2H β-gallium(II) selenide; LDA; volume 23.9 Å³/atom [lab value: volume = 24.13 Å³/atom (diffraction)]
AuAg9In2 (space group Cmmm); PET-MAD-S 1.6 (machine-learned potential); bulk modulus 81 GPa